WC gives cubic LaYMn2Al6 in Fm-3m a computed band gap of 0.00 eV.

SG4 gives W in Pm-3n a density of states within about 0.4 eV of the Fermi level of 0.396 states/eV per atom.

r2SCAN+D3(BJ) gives a neutral In vacancy (site 1 of 7) in In7GaTe3Se5 in P3m1 (48-atom cell, from the pure elements) a defect formation energy of 3.25 eV.

HSEsol gives the (010) surface plane of orthorhombic Ga5P2Sb3 in Imm2 (10.3 Å thick film) a computed band gap of 0.95 eV. Experiment gives GaP0.40Sb0.60 (alloy, zinc blende, F-43m) a band gap of 1.04 eV (film, 300 K, spectroscopic ellipsometry).

EV93 predicts that triclinic Na2Ba2UO2S4 in P-1 has a computed widest gap near the Fermi level of 1.411 eV and a computed gap between filled and empty levels of 1.411 eV.

WC gives Al substituting for Sn (site 1 of 2) in Ba2AuSn3 in Fmmm (1 in 12) (remark: doubtful: it includes the strain energy of another functional's geometry) a substitution energy of 0.21 eV.

HSE06+D3 gives orthorhombic LaSc3H4I8 in Imm2 a mean distance from Sc to its 3 nearest neighbours of 2.211 Å.

r2SCAN+SOC predicts that the neutral tungsten vacancy (V(W)) in tetragonal Rb2WClBr5 in I4mm (36 atoms per supercell, pure elements as reference) (remark: doubtful: a missing or small moment may come from starting with too little spin, or none) has a defect formation energy of 2.38 eV.

PBEsol gives the (110) surface plane of orthorhombic V2FeGa in Ama2 (3.7 Å thick film) a density of states within about 0.2 eV of the Fermi level of 1.026 states/eV per atom.

r²SCAN predicts that the (001) surface plane of monoclinic IrBi2 in C2/m (5.8 Å thick film) (remark: doubtful: the cells may differ in a second way, such as a distortion that only some of them made, so their differences needn't come from the stated change) has a density of states within about 0.2 eV of the Fermi level of 0.747 states/eV per atom.

r²SCAN gives the (100) surface plane of tetragonal In4GeS3 in I4/mmm (5.6 Å thick film) (remark: doubtful) a work function of 4.48 eV.

PBEsol predicts that a gallium-for-niobium substitution (Ga(Nb)) in AlB2-type niobium diboride (dopant: Ga, 12.5%) has a density of states within about 0.4 eV of the Fermi level of 0.370 states/eV per atom.

r²SCAN gives the (001) surface plane of orthorhombic CaZnSn in Pnma (15.9 Å thick film) a density of states within about 0.2 eV of the Fermi level of 0.229 states/eV per atom.

LDA predicts that a bismuth-for-silicon substitution (Bi(Si)) (next to 3 Ge and 1 Sn) in trigonal Sn5Ge4Si3 in P3m1 (substitution level 1/9) (remark: doubtful) has a substitution energy of 0.04 eV.

HSE06 gives orthorhombic Zr3Hf2TiPd6 in Cmmm a computed band gap of 0.00 eV.

r²SCAN gives Sb substituting for As in Nb2BAs in P63/mmc (1 in 8) a density of states within about 0.4 eV of the Fermi level of 0.294 states/eV per atom.

HISS gives the (001) surface plane of cubic BaPdGe in P2_13 (13.5 Å thick film) a work function of 2.98 eV.

vdW-DF-cx predicts that a chromium-for-manganese substitution (Cr(Mn)) in Heusler MnRu2Sb (substitution level 1/8) (remark: doubtful: it includes the strain energy of another functional's geometry) has a substitution energy of 0.32 eV.

LDA predicts that orthorhombic AlSI in Pmn2_1 has a computed band gap of 1.22 eV.

PBEsol predicts that the (010) surface plane of orthorhombic ZrRhGe in Pnma (4.0 Å thick film) (remark: doubtful: the average over energy may be far from the value at the Fermi level itself, and can even change the other way) has a density of states within about 0.2 eV of the Fermi level of 0.789 states/eV per atom.

r2SCAN+rVV10 gives neutral hydrogen in an interstitial position (H(i)) in trigonal RbMnVBr6 in P312 (27 atoms per supercell, pure elements as reference) (remark: doubtful: it includes the strain energy of another functional's geometry) a defect formation energy of 0.38 eV.

vdW-DF3-opt1 gives the (110) surface of Rb2PdF3Cl in Amm2 (7.1 Å film) (remark: doubtful: it includes the strain energy of another functional's geometry) a surface energy of 0.30 J/m2.

r2SCAN+SOC predicts that orthorhombic Ta2W3 in Fmmm has a density of states within about 0.4 eV of the Fermi level of 0.564 states/eV per atom.

PBEsol predicts that an antimony-for-iridium substitution (Sb(Ir)) in A15 Nb3Ir (substitution level 1/8) has a substitution energy of 0.91 eV.

PBEsol gives NbV5MoMn in Amm2 a volume of 13.4 Å³/atom.

PBEsol predicts that a neutral zinc-on-gallium antisite (Zn(Ga)) in trigonal Sc3Zn2Ga in P-3m1 (36 atoms per supercell, pure elements as reference) has a defect formation energy of 0.65 eV.

SG4 gives the (010) surface plane of orthorhombic CsKC2 in Pnma (5.9 Å thick film) an electron affinity of 0.61 eV.

PBEsol predicts that the (100) surface of CaRu2CP in Cmcm (7.5 Å film) has a work function of 4.04 eV.

BLYP+U predicts that a lead-for-nickel substitution (Pb(Ni)) in rhombohedral NiO (nickelous oxide) in R-3m (substitution level 1/14) has a net spin moment of the cell of 2 μB and a largest spin moment on one atom of 1.732 μB.

r2SCAN+D4 gives the (001) surface plane of monoclinic LaGa3 in C2/m (6.9 Å thick film) a surface energy of 1.21 J/m2.

PBEsol predicts that an iron-for-nickel substitution (Fe(Ni)) (next to 3 B and 10 Ni) in triclinic Ni3B (trinickel boride) in P1 (substitution level 1/24) has a substitution energy of 0.27 eV.

vdW-DF3-opt2 gives the (101) surface plane of tetragonal Y5RhPd4 in P4/mmm (13.5 Å thick film) a work function of 3.72 eV.